## Rb3VSeTe3 (R3m)
HSE06 results
calculated energy gap: 1.61 eV

## PbSrSe2 (P4/mmm)
HSE06 results
calculated energy gap: 1.31 eV

## Cu2TlCsBr4 (I222)
HSEsol results
remark: doubtful: this method may have relaxed the cell to another structure than the given one
calculated energy gap: 3.98 eV

## Se3Te2 (Cc)
PBEsol+D3 results
calculated energy gap: 0.58 eV
expt.: Te0.4Se0.6 (alloy, P3121): band gap = 1.25 eV (film, transmittance and reflectance)

## AuSr2LiO4 (P4/mmm)
GW (G₀W₀@LDA) results
calculated energy gap: 3.07 eV

## Bi2GaS4I (C2/m)
HLE17 results
calculated energy gap: 1.74 eV

## Fe2Rh8Zn2SnPb3 (I4/mmm), +1.6% uniaxial strain along [001]
HSE12s results
calculated energy gap: 0.00 eV

## Rh10MoV (Imm2)
HSE06 results
calculated energy gap: 0.00 eV

## AgNiBa4O8 (Cmmm), +2% [100] uniaxial strain
HSE06 results
calculated energy gap: 0.00 eV

## CuIrMoW (Pmm2), +2% [010] uniaxial strain
SCAN results
calculated energy gap: 0.00 eV

## GaInZnSe3Te (P1), +2.4% [100] uniaxial strain, lateral dimensions fixed
PBEsol+D3 results
calculated energy gap: 0.97 eV

## SnCoTl2Te4 (I-42m)
HSE06 results
calculated energy gap: 0.95 eV